Q: What does DFT-HSE06 give for MgScPt (space group Cmcm)?
A: The B_0 is 105 GPa.

Task: estimate the HSE12s result for SnPbC3Si3 (space group Pm).
Answer: B_0 61 GPa

Task: estimate the PET-OMat-S (machine-learned potential) result for InCuSe2 (space group P3m1, No. 156).
Answer: B_0 50 GPa
Experiment gives InCuSe2 (I-42d) a bulk modulus of 72 GPa (X-ray diffraction in a diamond anvil cell).

Q: What does PET-OMAD-S (machine-learned potential) give for BiHf4Zn4Sb3 (space group I4mm, No. 107)?
A: The B_0 is 82 GPa.

Q: What does PET-OMAD-S (machine-learned potential) give for HfNb4 (space group R-3m)?
A: The B_0 is 132 GPa.

Task: estimate the DFT-PBEsol result for LiTlGeF6 (space group P312).
Answer: B_0 30 GPa

Q: What does PET-OMat-S (machine-learned potential) give for AgSnBi (space group F-43m)?
A: The B_0 is 56 GPa.

Q: What does DFT-PBEsol give for RuTiHf2N4 (space group P2/m, No. 10)?
A: The B_0 is 282 GPa.

Q: What does DFT-PBEsol give for Al6NP4As (space group P3m1, No. 156)?
A: The B_0 is 90 GPa.

Q: What does PET-OMAD-S (machine-learned potential) give for Nb2GaSb3 (space group P-4m2)?
A: The B_0 is 118 GPa.

Q: What does AM05 give for Ga2AgNaTe4 (space group I-4, No. 82)?
A: The B_0 is 33 GPa.

Q: What does DFT-PBEsol give for NiTiSi (space group F-43m, No. 216)?
A: The B_0 is 170 GPa.